Calculated properties

compound  space group  case  theory  atomic volume [A^3/atom]  experiment
Au4In3GaO8  P-3m1  -  r2SCAN  14  -
trigonal RuZrHfN3  P3m1  -  PET-OMat-S (machine-learned potential)  11  -
BaCaS2  R-3m  -  r²SCAN-L  27  -
monoclinic TiAg2S3  Cc  -  r2SCAN  23  -
rhombohedral GeSiC2  R3m  P = 5 GPa  r2SCAN  11  -
trigonal Zn2MgS2Te  P3m1  -  PET-MAD-S 1.6+D3(BJ) (machine-learned potential)  23  -
orthorhombic AlZr2Si2  Immm  -  MACE-MPA-0 (machine-learned potential)  17  -
hexagonal YKO2  P6_3/mmc  -  PET-OMat-S (machine-learned potential)  16  -
alpha-Bi2O3  P2_1/c  +0.8% (001) biaxial strain  r2SCAN  17  unstrained Bi2O3 (P21/c): volume = 16.47 Å³/atom (diffraction)
tetragonal AuZrGe2  P4/mmm  -  OFR2  18  -
tetragonal NbHf2CN2  I4mm  -  r2SCAN  12  -
tetragonal GaInCu2Se4  I-4  -  PBEsol  23  -
rhombohedral AlIn6As6Sb  R3m  P = 4 GPa  PET-MAD-S 1.6 (machine-learned potential)  27  -
orthorhombic PtZr  Pmma  -  HSE06  18  PtZr (Pm-3m): volume = 18.13 Å³/atom (diffraction)
monoclinic Sn2SiGe3  Cm  -  LDA  25  -
trigonal SnHf2S6  P-3m1  P = 1 GPa  LDA  21  -